Computed values

[rev-vdW-DF2] Y₂PdAg [P4/mmm]: density of states within about 0.2 eV of the Fermi level = 0.777 states/eV per atom, mean Fermi velocity = 5.169 10⁵ m/s
[revTPSS] WMoSn [I4/mmm], +1% biaxial strain parallel to (001), zero out-of-plane strain: density of states within about 0.2 eV of the Fermi level = 0.360 states/eV per atom
[SCAN+rVV10] TiMoAl [P63/mmc], on the lattice of TiNbAl: density of states within about 0.2 eV of the Fermi level = 0.562 states/eV per atom
[BEEF-vdW] La2ZnIn3 [Cm]: density of states within about 0.2 eV of the Fermi level = 0.779 states/eV per atom
[optB88-vdW] ZrTaNb₂ [Fm3̄m]: density of states within about 0.2 eV of the Fermi level = 1.706 states/eV per atom, mean Fermi velocity = 4.396 10⁵ m/s
[v2-sregTM] NiAs-type PdTe, -2.25% [0001] uniaxial strain: density of states within about 0.2 eV of the Fermi level = 0.524 states/eV per atom, mean Fermi velocity = 5.711 10⁵ m/s
[LDA (VWN)] FeRuRhGe [F4̄3m]: density of states within about 0.2 eV of the Fermi level = 0.870 states/eV per atom, mean Fermi velocity = 2.019 10⁵ m/s, spin polarisation near the Fermi level = -65.94 %, largest spin moment on one atom = 2.943 μB
[WC] MgPtIn [I4mm]: density of states within about 0.2 eV of the Fermi level = 0.284 states/eV per atom, mean Fermi velocity = 9.036 10⁵ m/s
[MN15-L] Sc₂AsTe [P6₃/mmc]: density of states within about 0.2 eV of the Fermi level = 0.483 states/eV per atom
[HSE] AgSn [P2₁/m]: density of states within about 0.2 eV of the Fermi level = 0.331 states/eV per atom, mean Fermi velocity = 10.23 10⁵ m/s
[DFT-LDA] Y4CNS2 [P2/m]: density of states within about 0.2 eV of the Fermi level = 0.206 states/eV per atom
[DFT-LDA] PtInSi [F4̄3m]: density of states within about 0.2 eV of the Fermi level = 0.335 states/eV per atom, mean Fermi velocity = 9.396 10⁵ m/s
[DFT-LDA] Nb₂CrRu [Fm3̄m]: density of states within about 0.2 eV of the Fermi level = 0.508 states/eV per atom
[GGA-PBEsol] NiSbO₂ [C222₁]: density of states within about 0.2 eV of the Fermi level = 0.188 states/eV per atom, spin polarisation near the Fermi level = -73.16 %, shear modulus (Hill average) = 35.07 GPa, Young's modulus (Hill average) = 92.51 GPa, largest spin moment on one atom = 0.919 μB, Poisson's ratio (Hill average) = 0.319
[r²SCAN] L12 Fe3Pt [Pm-3m], -3% biaxial strain in the (111) plane: density of states within about 0.2 eV of the Fermi level = 0.737 states/eV per atom, mean Fermi velocity = 3.707 10⁵ m/s, spin polarisation near the Fermi level = -67.20 %, largest spin moment on one atom = 3.042 μB, energy relative to the unstrained cell = 11.97 meV/atom, mean in-plane stress, positive in tension = -8.249 GPa; vs experiment: unstrained Fe3Pt (Pm-3m): ordered moment = 2.7 μB (for Fe)
[r²SCAN-L] Hf₃C₂F [P3̄m1], in the Hf₃C₂N lattice: density of states within about 0.2 eV of the Fermi level = 0.325 states/eV per atom
[r²SCAN+SOC] Co2FeSi [Fm-3m], -3.6% uniaxial strain along [001]: density of states within about 0.2 eV of the Fermi level = 0.253 states/eV per atom, largest spin moment on one atom = 3.076 μB, largest orbital moment on one atom, in size = 0.039 μB; vs experiment: unstrained Co2FeSi (L2_1 full Heusler, Fm-3m): ordered moment = 2.6 μB (for Fe, 300 K, XMCD at L2)
[DFT-LDA] Cd₂ScGe [P4/mmm], in the Mg₂ScGe lattice: density of states within about 0.2 eV of the Fermi level = 0.338 states/eV per atom
[HSE] VRu₂Zn [P4/mmm], at p = 8 GPa: density of states within about 0.2 eV of the Fermi level = 0.444 states/eV per atom, mean Fermi velocity = 4.862 10⁵ m/s
[TPSS] W₃Ti [Ama2] (remark: doubtful): density of states within about 0.2 eV of the Fermi level = 0.905 states/eV per atom
[DFT-LDA] Pt₃In [Cmmm]: density of states within about 0.2 eV of the Fermi level = 0.534 states/eV per atom, mean Fermi velocity = 4.368 10⁵ m/s
[PBEsol+SOC] Cu₂NiPt [P4/mmm] (remark: doubtful: the average over energy may be far from the value at the Fermi level itself, and can even change the other way): density of states within about 0.2 eV of the Fermi level = 1.165 states/eV per atom
[DFT-LDA] TiAl₅ [C2/m], in the NiAl₅ lattice: density of states within about 0.2 eV of the Fermi level = 0.699 states/eV per atom
[HSE] La₂InCuSi₂ [P6̄m2], in the La₂AgCuSi₂ lattice: density of states within about 0.2 eV of the Fermi level = 0.576 states/eV per atom
[r²SCAN+SOC] MgLaPd₂ [P4/mmm] (remark: doubtful): density of states within about 0.2 eV of the Fermi level = 0.379 states/eV per atom
[AM05] AuIn₂ [P4/mmm], in the PdIn₂ lattice: density of states within about 0.2 eV of the Fermi level = 0.273 states/eV per atom
[DFT-LDA] Ti₃C₂N [P3̄m1], +2.4% [11̄00] uniaxial strain: density of states within about 0.2 eV of the Fermi level = 0.244 states/eV per atom
[vdW-DF-cx] Hf₂TaCN [R3m], in the Hf₂ZrCN lattice: density of states within about 0.2 eV of the Fermi level = 0.243 states/eV per atom
[r²SCAN+SOC] WPtS₃Se [P3m1]: density of states within about 0.2 eV of the Fermi level = 0.155 states/eV per atom
[rSCAN] LaNi₂Si [R3̄m] (remark: doubtful: the average over energy may be far from the value at the Fermi level itself, and can even change the other way): density of states within about 0.2 eV of the Fermi level = 0.624 states/eV per atom
[r²SCAN] hcp Ru [P63/mmc]: density of states within about 0.2 eV of the Fermi level = 0.757 states/eV per atom, mean Fermi velocity = 7.124 10⁵ m/s, shear modulus (Hill average) = 206.1 GPa, Young's modulus (Hill average) = 514.6 GPa, elastic constant C11 = 607.6 GPa, elastic constant C12 = 204.1 GPa; vs experiment: shear modulus = 173 GPa (hcp), Young's modulus = 414 GPa (hcp, 293 K, static), C11 = 562.6 GPa (hcp, single crystal, 298 K, adiabatic), C12 = 187.4 GPa (hexagonal, single crystal, 293 K, ultrasonic)
[HSE] ScZr2AgCu2Al3 [Amm2]: density of states within about 0.2 eV of the Fermi level = 0.392 states/eV per atom